Ta3N5 (tantalum(V) nitride) (space group Cmcm, No. 63); HSE06; atomic volume: 12.7 Å3/atom; vs measured: volume = 12.73 Å³/atom (diffraction)
zircon-type lutetium orthophosphate; SCAN; atomic volume: 11.4 Å3/atom; vs measured: volume = 11.44 Å³/atom (298 K, diffraction)
BiTeCl (space group P63mc); BEEF-vdW; atomic volume: 37.0 Å3/atom
CsCl-type ScAu; B3LYP; atomic volume: 20.2 Å3/atom; vs measured: volume = 19.14 Å³/atom (diffraction)
LaTi2Al20 (space group Fd-3m); r2SCAN+D4; atomic volume: 16.9 Å3/atom; vs measured: volume = 17.52 Å³/atom (298 K, diffraction)
monticellite (calcium magnesium orthosilicate); B3LYP; atomic volume: 12.4 Å3/atom; vs measured: volume = 12.24 Å³/atom (diffraction)
GdPd (space group Cmcm, No. 63); revPBE; atomic volume: 23.8 Å3/atom; vs measured: volume = 22.41 Å³/atom (diffraction)
Ir (iridium); BEEF-vdW; atomic volume: 14.6 Å3/atom; vs measured: volume = 14.15 Å³/atom (diffraction)